{"compound": "Li3MoO4", "space_group": "P-1", "method": "r2SCAN", "E_form [eV per atom]": -2.25}
{"compound": "M-type LuTaO4", "space_group": "C2/c", "measured": "LuTaO4 (M'-type fergusonite, P2/a, P2/c): electronic permittivity 4.18 (ceramic, 300 K, infrared reflectivity fit)", "method": "r2SCAN", "ε∞ (r2SCAN)": 4.40}
{"compound": "CuAu-I ordered InGaAs2", "space_group": "P-4m2", "method": "HSEsol", "remark": "without LO-TO splitting", "highest Γ-point phonon frequency [cm^-1]": 253}
{"compound": "chalcopyrite As₂MgSi", "space_group": "I4̄2d, No. 122", "method": "r²SCAN+rVV10", "max. principal κL (300 K, BTE, r2SCAN) [W/(m·K)]": 19.81, "isotope effect P = κ_pure/κ_nat − 1 on the lattice thermal conductivity at 300 K in vdW-corrected r2SCAN [%]": 1.13}
{"compound": "tetragonal ordered Cd₀.₅Zn₀.₅Te", "space_group": "I4̄2d, No. 122", "method": "HSE06", "E_form [eV per atom]": -0.60}
{"compound": "tetragonal Mo₂O₆Sc", "space_group": "P4₂/mnm, No. 136", "method": "r2SCAN", "volume per atom [Å³ per atom]": 11.5}
{"compound": "orthorhombic La₂O₅Sn (012)", "space_group": "Pnma, No. 62", "method": "r2SCAN", "surface formation energy [J m⁻²]": 1.01}
{"compound": "tetragonal CaCu₂La₂O₆", "space_group": "I4/mmm, No. 139", "method": "r²SCAN+U", "volume per atom [Å³ per atom]": 12.8}